Simulation summary

Task: estimate the PBEsol result for fcc silver.
Answer: elastic constant C44 53.03 GPa, Poisson's ratio (Hill average) 0.368, longitudinal speed of sound in a polycrystal 3.931 km/s, transverse speed of sound in a polycrystal 1.796 km/s and elastic Debye temperature 236.0 K
Measurements on it find a C44 of 46.1 GPa, a Poisson's ratio of 0.38 (bulk), a longitudinal speed of sound of 3650 m/s (298 K), a transverse speed of sound of 1.61 km/s (polycrystal, 295 K) and a Debye temperature of 215 K (fcc, 298 K).

Task: estimate the PET-OMAD-S (machine-learned potential) result for Zn₄CdSSe₄ (R3m).
Answer: elastic constant C44 22.02 GPa, Poisson's ratio (Hill average) 0.320, longitudinal speed of sound in a polycrystal 4.252 km/s, transverse speed of sound in a polycrystal 2.189 km/s and elastic Debye temperature 257.4 K

Q: What does PBEsol give for B2 LiPd?
A: The elastic constant C44 is 50.07 GPa, the Poisson's ratio (Hill average) is 0.340, the longitudinal speed of sound in a polycrystal is 4.136 km/s, the transverse speed of sound in a polycrystal is 2.038 km/s and the elastic Debye temperature is 290.4 K.

Q: What does PET-MAD-S 1.6 (machine-learned potential) give for Zr₂MoN₃ (P3̄m1)?
A: The elastic constant C44 is 164.0 GPa, the Poisson's ratio (Hill average) is 0.336, the longitudinal speed of sound in a polycrystal is 6.754 km/s, the transverse speed of sound in a polycrystal is 3.357 km/s and the elastic Debye temperature is 497.5 K.

Task: estimate the PET-OMAD-S (machine-learned potential) result for GaZnPtBa (R3m).
Answer: elastic constant C44 10.57 GPa, Poisson's ratio (Hill average) 0.337, longitudinal speed of sound in a polycrystal 3.189 km/s, transverse speed of sound in a polycrystal 1.582 km/s and elastic Debye temperature 183.7 K

Q: What does MACE-MPA-0+D3(BJ) (machine-learned potential) give for Y2In2AlN5 (R-3m)?
A: The elastic constant C44 is 91.11 GPa, the Poisson's ratio (Hill average) is 0.285, the longitudinal speed of sound in a polycrystal is 6.535 km/s, the transverse speed of sound in a polycrystal is 3.581 km/s and the elastic Debye temperature is 512.7 K.

Q: What does PET-OMat-S (machine-learned potential) give for Ru₂GeSi (P4/mmm)?
A: The elastic constant C44 is 69.02 GPa, the Poisson's ratio (Hill average) is 0.315, the longitudinal speed of sound in a polycrystal is 6.113 km/s, the transverse speed of sound in a polycrystal is 3.174 km/s and the elastic Debye temperature is 446.5 K.

Q: What does GFN1-xTB (tight binding) give for Ga₆PAs₅ (P3m1)?
A: The elastic constant C44 is 24.99 GPa, the Poisson's ratio (Hill average) is 0.301, the Vickers hardness (empirical estimate) is 4.008 GPa, the longitudinal speed of sound in a polycrystal is 4.410 km/s, the transverse speed of sound in a polycrystal is 2.354 km/s and the elastic Debye temperature is 272.2 K.

Task: estimate the MACE-MPA-0+D3(BJ) (machine-learned potential) result for ZrSe2 (P-3m1).
Answer: elastic constant C44 10.46 GPa and Poisson's ratio (Hill average) 0.192

Task: estimate the MACE-MPA-0 (machine-learned potential) result for Ni₂SiAl (P4/mmm).
Answer: elastic constant C44 88.13 GPa, Poisson's ratio (Hill average) 0.387, longitudinal speed of sound in a polycrystal 6.199 km/s, transverse speed of sound in a polycrystal 2.658 km/s and elastic Debye temperature 396.5 K

Task: estimate the PBE+D3(BJ) result for In4P2AsSb (P-42m) (remark: doubtful).
Answer: elastic constant C44 30.66 GPa, Poisson's ratio (Hill average) 0.317, Vickers hardness (empirical estimate) 3.367 GPa, longitudinal speed of sound in a polycrystal 4.031 km/s, transverse speed of sound in a polycrystal 2.085 km/s and elastic Debye temperature 226.1 K

Q: What does MACE-MPA-0 (machine-learned potential) give for Al₃YLa₂O₉ (P4/mmm)?
A: The elastic constant C44 is 138.3 GPa, the Poisson's ratio (Hill average) is 0.240, the longitudinal speed of sound in a polycrystal is 7.726 km/s, the transverse speed of sound in a polycrystal is 4.520 km/s and the elastic Debye temperature is 674.5 K.

Q: What does MACE-MPA-0 (machine-learned potential) give for PbTiBa₂O₆ (P4/mmm)?
A: The elastic constant C44 is 71.63 GPa, the Poisson's ratio (Hill average) is 0.266, the longitudinal speed of sound in a polycrystal is 5.699 km/s, the transverse speed of sound in a polycrystal is 3.219 km/s and the elastic Debye temperature is 435.3 K.

Task: estimate the rVV10 result for SbTe (P3̄m1).
Answer: elastic constant C44 30.55 GPa and Poisson's ratio (Hill average) 0.249

Task: estimate the r2SCAN result for platinum (Fm3̄m).
Answer: elastic constant C44 57.71 GPa
As measured, it has a C44 of 76.5 GPa (single crystal, 300 K).

Task: estimate the PET-OMAD-S+D3(BJ) (machine-learned potential) result for magnesium tin nitride (I4̄2d).
Answer: elastic constant C44 89.89 GPa, Poisson's ratio (Hill average) 0.307, longitudinal speed of sound in a polycrystal 6.366 km/s, transverse speed of sound in a polycrystal 3.361 km/s and elastic Debye temperature 468.1 K

Task: estimate the PET-OMat-S+D3(BJ) (machine-learned potential) result for BiSbSe₂Te (R3m).
Answer: elastic constant C44 24.50 GPa

Q: What does AM05 give for titanium carbide (Fm3̄m) (constrained to the HfC lattice)?
A: The elastic constant C44 is 134.8 GPa, the Poisson's ratio (Hill average) is 0.124, the longitudinal speed of sound in a polycrystal is 7.601 km/s, the transverse speed of sound in a polycrystal is 4.978 km/s and the elastic Debye temperature is 705.2 K.
As measured, unstrained TiC (face centered cubic, Fm-3m) has a Poisson's ratio of 0.19.

Task: estimate the PET-MAD-S 1.6 (machine-learned potential) result for AlInAsSb (R3m) (constrained to the InGaAsSb lattice).
Answer: elastic constant C44 21.37 GPa, Poisson's ratio (Hill average) 0.300, longitudinal speed of sound in a polycrystal 4.223 km/s, transverse speed of sound in a polycrystal 2.259 km/s and elastic Debye temperature 245.5 K

Q: What does rigid-ion Morse (force field) give for SrBaGe₂O₆ (P4/mmm)?
A: The elastic constant C44 is 156.5 GPa, the Poisson's ratio (Hill average) is 0.278, the longitudinal speed of sound in a polycrystal is 7.020 km/s, the transverse speed of sound in a polycrystal is 3.892 km/s and the elastic Debye temperature is 569.9 K.

Task: estimate the PET-OMAD-S (machine-learned potential) result for Cd₄SSeTe₂ (R3m).
Answer: elastic constant C44 12.72 GPa, Poisson's ratio (Hill average) 0.352, longitudinal speed of sound in a polycrystal 3.421 km/s, transverse speed of sound in a polycrystal 1.634 km/s and elastic Debye temperature 175.8 K

Task: estimate the PET-OMAD-S (machine-learned potential) result for SnGeS₂ (R3m).
Answer: elastic constant C44 31.18 GPa, Poisson's ratio (Hill average) 0.317, longitudinal speed of sound in a polycrystal 3.948 km/s, transverse speed of sound in a polycrystal 2.044 km/s and elastic Debye temperature 245.4 K

Q: What does rigid-ion Morse (force field) give for Zr₂GeO₆ (P3̄m1)?
A: The elastic constant C44 is 238.9 GPa.

Q: What does SevenNet-0 (machine-learned potential) give for AlGaNP (P6̄m2)?
A: The elastic constant C44 is 44.16 GPa and the Poisson's ratio (Hill average) is 0.406.